Computed values

Calculations on Pb2HfZrO6 [I4mm] with DFT (PBEsol) yield a D_calc of 9.114 g/cc, a mean nearest-neighbour distance of 2.130 Å, a lattice parameter a of 5.811 Å, a cell parameter along the c axis of 8.419 Å and an average of the 6 shortest interatomic distances from the Zr site of 2.095 Å.
With DFT (PBE), we obtain for CaBa3Sb2O [P4/mmm, #123] a D_calc of 3.959 g/cc, a mean nearest-neighbour distance of 2.828 Å, a lattice parameter a of 4.875 Å, a cell parameter along the c axis of 12.56 Å and an average first-shell bond length around the Sb site of 2.946 Å.
With DFT (PBE), we obtain for Cu2AgNi3Ge2 [Pmm2, #25] a D_calc of 8.856 g/cc, a mean nearest-neighbour distance of 2.532 Å, a lattice parameter a of 4.116 Å, a unit cell dimension b of 5.495 Å, a cell parameter along the c axis of 4.611 Å and an average of the 12 shortest interatomic distances from the Ge site of 2.651 Å.
Calculations on CrTiTaC [P-3m1, #164] with DFT-LDA yield a D_calc of 9.820 g/cc, a mean nearest-neighbour distance of 2.250 Å, a lattice parameter a of 2.987 Å, a cell parameter along the c axis of 12.82 Å and an average of the 3 shortest interatomic distances from the Ti site of 2.107 Å.
With DFT (PBE), we obtain for AuLaO2 [R-3m, #166] a D_calc of 7.691 g/cc and a lattice parameter a of 3.898 Å.
With DFT (PBE), we obtain for AlHf4N3 [P63/mmc, #194] a D_calc of 11.85 g/cc, a mean nearest-neighbour distance of 2.334 Å, a lattice parameter a of 3.196 Å, a cell parameter along the c axis of 24.81 Å and an average first-shell bond length around the Hf site of 2.259 Å.
With DFT (PBEsol), we obtain for NiO [P63/mmc] a D_calc of 6.200 g/cc, a mean nearest-neighbour distance of 1.961 Å, a lattice parameter a of 3.397 Å, a cell parameter along the c axis of 4.003 Å and an average of the 4 shortest interatomic distances from the Ni site of 1.971 Å. Measurements on NiO (Fm-3m) find a density of 6.69 g/cm³ (293 K).
With DFT (PBEsol), we obtain for Mg7SSe6 [Imm2, #44] a D_calc of 3.132 g/cc, a mean nearest-neighbour distance of 2.535 Å, a lattice parameter a of 4.169 Å, a unit cell dimension b of 29.21 Å, a cell parameter along the c axis of 5.887 Å and an average of the 4 shortest interatomic distances from the Mg site of 2.553 Å.
Calculations on Ga8P5N2Sb [R3m] with DFT (PBEsol) yield a D_calc of 4.766 g/cc, a mean nearest-neighbour distance of 2.217 Å, a lattice parameter a of 3.741 Å, a cell parameter along the c axis of 74.36 Å and an average of the 4 shortest interatomic distances from the N site of 2.146 Å.
Calculations on Ga2MgS4 [Cccm, #66] with DFT (PBEsol) yield a D_calc of 3.491 g/cc, a mean nearest-neighbour distance of 2.366 Å, a lattice parameter a of 6.000 Å, a unit cell dimension b of 9.670 Å, a cell parameter along the c axis of 9.577 Å and an average of the 8 shortest interatomic distances from the Mg site of 2.863 Å.
With DFT (PBEsol), we obtain for MnHgF4 [P-43m, #215] a D_calc of 4.986 g/cc, a mean nearest-neighbour distance of 1.985 Å, a lattice parameter a of 4.797 Å and an average of the 4 shortest interatomic distances from the Hg site of 2.215 Å.
Calculations on Ni2OSe [R-3m] with DFT (PBEsol) yield a D_calc of 7.758 g/cc, a mean nearest-neighbour distance of 2.194 Å, a lattice parameter a of 3.165 Å, a cell parameter along the c axis of 15.72 Å and an average of the 3 shortest interatomic distances from the Ni site of 2.133 Å.
With DFT (PBEsol), we obtain for Sb2TiScO6 [Pmm2, #25] a D_calc of 5.375 g/cc, a mean nearest-neighbour distance of 1.969 Å, a lattice parameter a of 3.778 Å, a unit cell dimension b of 7.549 Å, a cell parameter along the c axis of 4.683 Å and an average of the 5 shortest interatomic distances from the Sc site of 2.044 Å.
Calculations on NaO [Immm, #71] with DFT (PBE) yield a D_calc of 2.350 g/cc, a mean nearest-neighbour distance of 1.962 Å, a lattice parameter a of 3.635 Å, a unit cell dimension b of 4.919 Å, a cell parameter along the c axis of 6.163 Å and an average of the 6 shortest interatomic distances from the Na site of 2.408 Å. Experimentally, NaO (hexagonal, P-62m) has a density of 2.6 g/cm³.
Calculations on MnAgSi [F-43m, #216] with DFT (PBE) yield a D_calc of 5.847 g/cc, a mean nearest-neighbour distance of 2.602 Å, a lattice parameter a of 6.008 Å and an average of the 8 shortest interatomic distances from the Ag site of 2.602 Å.
With r2SCAN meta-GGA, we obtain for GeIn2S2Te2 [I-4m2, #119] a D_calc of 5.540 g/cc, a mean nearest-neighbour distance of 2.769 Å, a lattice parameter a of 5.674 Å, a cell parameter along the c axis of 11.57 Å and an average of the 6 shortest interatomic distances from the In site of 2.820 Å.
Calculations on NiSc6Te2 [P-62m, #189] with DFT (PBEsol) yield a D_calc of 5.143 g/cc, a mean nearest-neighbour distance of 2.819 Å, a lattice parameter a of 7.685 Å, a cell parameter along the c axis of 3.684 Å and an average of the 6 shortest interatomic distances from the Ni site of 2.599 Å. In the lab, it shows a = 7.741 Å (polycrystal, 295 K, powder X-ray diffraction).
With DFT (PBEsol), we obtain for Al2In4P3N3 [Cm, #8] a D_calc of 4.979 g/cc, a mean nearest-neighbour distance of 2.172 Å, a lattice parameter a of 16.03 Å, a unit cell dimension b of 3.634 Å, a cell parameter along the c axis of 7.645 Å and an angle between the a and c axes of the conventional cell of 103.9 °.
With DFT (PBEsol), we obtain for AlIn2As3 [C222, #21] a D_calc of 5.085 g/cc, a mean nearest-neighbour distance of 2.525 Å, a lattice parameter a of 5.941 Å, a unit cell dimension b of 17.81 Å and a cell parameter along the c axis of 5.941 Å.
Calculations on ScTa2Fe [P4/mmm] with DFT-LDA yield a D_calc of 11.90 g/cc, a mean nearest-neighbour distance of 2.686 Å, a lattice parameter a of 2.984 Å, a cell parameter along the c axis of 7.250 Å and an average of the 12 shortest interatomic distances from the Sc site of 2.992 Å.
With DFT (PBEsol), we obtain for ScGaO3 [R-3c, #167] a D_calc of 4.688 g/cc, a mean nearest-neighbour distance of 1.865 Å, a lattice parameter a of 5.259 Å, a cell parameter along the c axis of 14.44 Å and an average of the 3 shortest interatomic distances from the Ga site of 1.806 Å.
Calculations on SrIBr [P4/nmm, #129] with DFT (PBE) yield a D_calc of 4.163 g/cc, a mean nearest-neighbour distance of 3.341 Å, a lattice parameter a of 5.506 Å, a cell parameter along the c axis of 7.747 Å and an average of the 8 shortest interatomic distances from the Sr site of 3.368 Å.
Calculations on ZnTe (+1.6% uniaxial deformation along [001]) with DFT (PBE) yield a D_calc of 5.403 g/cc, a mean nearest-neighbour distance of 2.681 Å, a distance from tellurium to the closest atom in its first coordination shell of 2.681 Å, a longest Te bond length in the first coordination shell of 2.681 Å and a mean transverse strain ε_trans of -0.538 %. Measurements on unstrained ZnTe (zincblende, F-43m) find a density of 5.639 g/cm³.
Calculations on cubic VC (-0.8% isotropic strain within the (001) plane) with DFT (PBEsol) yield a D_calc of 6.016 g/cc, a mean nearest-neighbour distance of 2.048 Å, a distance from carbon to the closest atom in its first coordination shell of 2.048 Å, a longest C bond length in the first coordination shell of 2.071 Å and an out-of-plane strain normal to (001) of 0.323 %. When unstrained VC (cubic, Fm-3m) is measured, the density is 5.71 g/cm³ (theoretical (fully dense)).